* MnLaBaF7 (space group P2_1/c): r²SCAN+U atomic volume 15 Å3/atom
* Bi2Ni3S2 (space group Pmmn): r²SCAN+rVV10 atomic volume 18 Å3/atom [observed: Bi2Ni3S2 (C2/m): volume 18.28 Å³/atom (diffraction)]
* CaSnC2O6 (space group Pc): DFT (r2SCAN) atomic volume 13 Å3/atom
* TiV6Ga (space group F4132): DFT (r2SCAN) atomic volume 14 Å3/atom
* TiNb5Mn9Sn4Ge (space group I-4): DFT (r2SCAN) atomic volume 16 Å3/atom
* Al2Zn2O5 (space group P-4m2): DFT (r2SCAN) atomic volume 10 Å3/atom
* CoNdAsO (space group P4/nmm): DFT (r2SCAN) atomic volume 17 Å3/atom
* SrMn2N2 (space group I4/mmm): DFT (r2SCAN) atomic volume 13 Å3/atom